| compound | space group | case | experiment | theory | result |
|---|---|---|---|---|---|
| rhombohedral Nb2MnCoSb2 (niobium manganese cobalt antimonide) | No. 160 | +3% uniaxial strain along [11-20], other dimensions held | - | SevenNet-0 (machine-learned potential) | strain energy 8.715 meV/atom; axial stress under uniaxial loading (tensile positive) 4.831 GPa |
| NbAs | I41md | +3% uniaxial strain along [100] | unstrained NbAs (I41md): volume = 17.39 Å³/atom (diffraction) | PBE | mean atomic volume 18 Å3/atom |
| MoSSe | P-6m2 | +3% uniaxial strain along [11-20] | - | rev-vdW-DF2 | electron band mass 0.62 m_0 |
| monoclinic HfZr4NbN6 (hafnium zirconium niobium nitride) | No. 8 | +1.5% biaxial strain in the (001) plane | - | PET-MAD-S 1.6 (machine-learned potential) | strain energy 7.530 meV/atom; average in-plane stress (tensile positive) 6.587 GPa |
| tetragonal TaGe2 (tantalum digermanide) | No. 139 | +2% uniaxial strain along [100] | - | LDA (VWN) | density of states N(E) averaged over approximately EF ± 0.2 eV 0.272 states/eV per atom; mean magnitude of the group velocity on the Fermi surface 7.871 10⁵ m/s |
| cubic MgAgN (magnesium silver nitride) | No. 216 | - | - | optB88-vdW | theoretical E_gap 0.0 eV |
| hexagonal LuAsSe2Te2 | No. 187 | - | - | r2SCAN | density of states N(E) averaged over approximately EF ± 0.2 eV 0.719 states/eV per atom |
| trigonal Cd6S4SeTe | No. 156 | - | - | Stillinger-Weber (force field) | minimum optical phonon frequency ω_min at the Γ point (imaginary modes negative) 36.07 cm^-1 |